{"formula": "willemite-II Si₃N₄", "case": "O substituting for N (O_N), 1 out of 16", "xc": "PBEsol+D3(BJ)", "remark": "doubtful", "net spin moment of the cell [μB]": 0.252, "largest spin moment on one atom [μB]": 0.027}
{"formula": "ZrGeO4", "sg": "I41/a", "case": "(001) surface, 5.3 Å film", "xc": "DFT-PBEsol", "electron affinity [eV]": 3.71}
{"formula": "B33 ZrNi", "sg": "#63", "case": "(001) facet, slab thickness = 6.1 Å", "xc": "PW91", "work function [eV]": 3.33}
{"formula": "PdTa₂S₄Se₂", "sg": "#8", "xc": "PBE+D3(BJ)", "lattice constant a [Å]": 11.88, "lattice constant b [Å]": 3.267, "lattice constant c [Å]": 10.12, "density [g/cm³]": 7.104, "mean distance to the nearest neighbour [Å]": 2.435, "β of the conventional cell [°]": 116.1}
{"formula": "TiHfCN", "sg": "#160", "xc": "DFT-PBE", "lattice constant a [Å]": 3.156, "lattice constant c [Å]": 15.41}
{"formula": "GaAl₂P₂As", "sg": "#156", "case": "neutral Cu interstitial (Cuᵢ), simulation box of 24 atoms", "xc": "hybrid DFT (HSE06)", "remark": "doubtful", "computed widest gap near the Fermi level [eV]": 1.413, "net spin moment of the cell [μB]": 0.500, "largest spin moment on one atom [μB]": 0.018}
{"formula": "W₂MoSi₆", "sg": "#69", "xc": "DFT-PBEsol", "shear modulus (Hill average) [GPa]": 198.4, "Young's modulus (Hill average) [GPa]": 462.8}
{"formula": "CaCd2C3N6", "sg": "C2/m", "xc": "MACE-MPA-0 (machine-learned potential)", "bulk modulus [GPa]": 81}
{"formula": "In2TeSe", "sg": "Cm", "case": "sheet, 2 layers", "xc": "PBE+D3(BJ)", "remark": "doubtful", "electron affinity [eV]": 4.31}
{"formula": "Zn₃SSe₂", "sg": "#186", "case": "neutral Zn vacancy (V_Zn) (next to 3 S and 1 Se), 36-site supercell, all Δμ = 0 relative to the elemental phases", "xc": "PBE+D3(BJ)", "defect formation energy [eV]": 3.69}
{"formula": "Hf₄AgCu", "sg": "#12", "case": "(100) facet, slab thickness = 5.7 Å", "xc": "DFT (LDA)", "work function [eV]": 3.47}
{"formula": "Ta₅Ge₃", "sg": "#69", "xc": "DFT-PBE", "lattice constant a [Å]": 9.427, "lattice constant b [Å]": 9.433, "lattice constant c [Å]": 12.10}
{"formula": "B2 TiZn", "case": "neutral Ti vacancy (V_Ti), 32-atom simulation cell, Zn-rich chemical potentials", "xc": "DFT-PBEsol", "defect formation energy [eV]": 1.62}
{"formula": "In5P3Sb2", "sg": "I-4m2", "case": "(100) surface, 4.3 Å film", "xc": "DFT-PBEsol", "mean distance to the nearest neighbour [Å]": 2.552, "distance between the film's outermost nuclei [Å]": 4.173, "shortest distance between two atoms [Å]": 2.476}
{"formula": "alpha-WO₃", "sg": "#130", "case": "(100) facet, slab thickness = 7.9 Å", "experimental value": "WO3 (P21/c): electron affinity 6.4 eV", "xc": "DFT-PBEsol", "electron affinity [eV]": 6.64}
{"formula": "ScInN₂", "sg": "#10", "xc": "DFT-PBEsol", "computed band gap [eV]": 1.52}
{"formula": "NaBiS₂", "sg": "#43", "case": "(010) facet, slab thickness = 8.8 Å", "experimental value": "NaBiS2 (alloy, Fm-3m): band gap 1.4 eV (nanostructure, optical absorption)", "xc": "HSE06@PBE", "computed band gap [eV]": 1.71}
{"formula": "Mo", "case": "(001) facet, slab thickness = 11.0 Å", "experimental value": "Mo (bcc, Im-3m): mean surface energy 2.2 J/m²", "xc": "DFT-PBEsol", "surface energy [J/m2]": 3.62}
{"formula": "PtTe", "sg": "#166", "case": "Ga substituting for Pt (Ga_Pt), 1 out of 14", "xc": "DFT-PBEsol", "remark": "doubtful", "substitution energy [eV]": 0.64}
{"formula": "Co3Cu", "sg": "I4/mmm", "case": "(100) surface, 3.5 Å film", "xc": "MACE-MPA-0 (machine-learned potential)", "surface energy [J/m2]": 2.11}
{"formula": "Pt₂Si", "sg": "#157", "case": "Ge substituting for Si (Ge_Si) (9-fold site), 1 out of 9", "xc": "DFT-PBEsol", "density of states within about 0.4 eV of the Fermi level [states/eV per atom]": 0.200}
{"formula": "Mg4ZnO5", "sg": "R-3m", "case": "Cl substituting for O (site 3 of 3), 1 in 20", "xc": "DFT-PBE", "lattice constant a [Å]": 3.058, "lattice constant c [Å]": 37.84, "mean distance from the doped site to its 6 nearest neighbours [Å]": 2.412, "change in volume per atom [%]": 4.975}
{"formula": "2H-SiC", "sg": "P63mc", "case": "(10-10) surface, 13.4 Å film, hydrogen-capped", "xc": "HSEsol", "electron affinity [eV]": 2.06}
{"formula": "Cd₅HgSe₅Te", "sg": "#156", "xc": "DFT-PBEsol", "computed gap between filled and empty levels [eV]": 0.000}